Formula, Space group, System, Method, Remark, Result, experimental value
LiBaSH, No. 129, -, PBEsol, without LO-TO splitting, top zone-centre optical mode 693 cm-1, -
GaAlB3N5, No. 160, 10 GPa, LDA, -, volume 7 A^3/atom, -
Sr3AsFBr2, No. 123, -, HSE06, -, theoretical energy gap 2.4 eV, -
Te, No. 152, -0.5% uniaxial deformation along [0001], PBEsol, doubtful: it relaxed to a cell whose proportions differ from the given one's by over 8%, energy relative to the unstrained structure 0.134 meV per atom; uniaxial tensile stress (negative in compression) -0.268 GPa, -
Cd2HgSeTe2, No. 8, sheared by +1.12% between the [001] and [010] axes, Stillinger-Weber (force field), -, energy relative to the unstrained structure 0.304 meV per atom; shear stress 0.275 GPa, -
Pt2AuLi3, No. 123, 3 GPa, CHGNet 0.3.0 (machine-learned potential), -, min. optical phonon freq. at Γ (imag. as negative) 36.87 cm-1, -
PdSiTe, No. 216, -, PBEsol, -, bulk modulus 102 GPa, -
AuSn, Pm-3m, -, HSE06, doubtful: it includes the strain energy of another functional's geometry, heat of formation 0.0 eV atom⁻¹, "AuSn (P63/mmc): formation enthalpy = -0.158 eV per atom (at 273 K, by metal solution calorimetry)"
Sr2SnI6, No. 12, "(001) biaxial strain, ε∥ = +3%, ε⊥ = 0", LDA, -, energy relative to the unstrained structure 8.386 meV per atom; avg. in-plane stress (+ = tension) 0.965 GPa, -
Cd2SeS, P-4m2, -, PET-OMAD-S+D3(BJ) (machine-learned potential), -, volume 26 A^3/atom, -
Sc2CF2, No. 166, (0001)-plane biaxial strain: +0.75%, rVV10, -, min. optical phonon freq. at Γ (imag. as negative) 164.0 cm-1, -
CrRh3, Pm-3m, -, rVV10, -, magnetic moment 0.3 μB/atom, -
CoPtSi4, No. 123, -, BEEF-vdW, -, volume 14 A^3/atom, -
Ge7Si3, R3m, +0.8% biaxial strain in the (11-20) plane, r2SCAN, -, energy relative to the unstrained structure 1.619 meV per atom; avg. in-plane stress (+ = tension) 1.462 GPa, -
Sr2CaAl3, No. 123, -, BLYP, -, volume 31 A^3/atom, -
AgCuGa2Te3S, No. 8, (001)-plane biaxial strain: +1.5%, HISS, -, theoretical energy gap 0.9 eV, -
L12 Mn3Ge, No. 221, -, HSEsol, doubtful, min. optical phonon freq. at Γ (imag. as negative) 159.5 cm-1, -
ordered Hg0.5Zn0.5Se, No. 26, -, Stillinger-Weber (force field), without LO-TO splitting, top zone-centre optical mode 313 cm-1, -
Mg3PBrI2, Pm, -, MACE-MPA-0+D3(BJ) (machine-learned potential), -, bulk modulus 24 GPa, -
CuAlF6, No. 148, -, r2SCAN, -, lattice parameter along the a axis 4.801 Å; c 12.78 Å; mass density 3.993 g/cm³; average nearest-neighbor distance ⟨dNN⟩ 1.818 Å, -
In4PbS3, No. 139, -, PBEsol, -, volume 24 A^3/atom, -
Tl2PBi, No. 122, -, r²SCAN+SOC, -, electronic density of states near the Fermi level (within about 0.2 eV) 0.120 states/eV per atom, -
In3P2As, No. 156, -, B3PW91, -, theoretical minimum direct band gap 1.184 eV, -
Ni2SnSb, R-3m, -, PBEsol, -, bulk modulus 109 GPa, -
SrS2, No. 15, lattice parameters set to CaS2 values, PBEsol, -, max. Γ phonon freq. (computed cell) 431.2 cm-1, -
Ti2Ag3, C2/m, -, AM05+SOC, -, electronic density of states near the Fermi level (within about 0.2 eV) 1.111 states/eV per atom; max. atomic spin moment ms 0.879 Bohr magnetons; maximum magnitude of the site-projected orbital moment 0.007 Bohr magnetons, -
HfTaAsP, No. 186, -, PET-OMat-S (machine-learned potential), -, min. optical phonon freq. at Γ (imag. as negative) 74.91 cm-1, -
Sr2SeH2, I4/mmm, -, RPA@r²SCAN, -, heat of formation -1.3 eV atom⁻¹, -
Sc2SnSb, No. 166, lattice parameters set to Sc2SnAs values, SevenNet-0 (machine-learned potential), without LO-TO splitting, top zone-centre optical mode 248 cm-1, -
LaPdGe2Si, No. 107, -, PBEsol, -, min. optical phonon freq. at Γ (imag. as negative) 98.83 cm-1; phonon-limited basal-plane resistivity at room temperature 12.29 μΩ·cm; phonon-limited electrical resistivity ρc at room temperature 40.08 μΩ·cm; λe-ph 0.313; electronic MFP λe (T = 300 K) 11.79 nm, -
Zr2SnGeO8, No. 65, -, PBEsol, without LO-TO splitting, top zone-centre optical mode 763 cm-1, -
chalcopyrite ZnSiAs2, -, -, PBEsol, -, volume 21 A^3/atom, -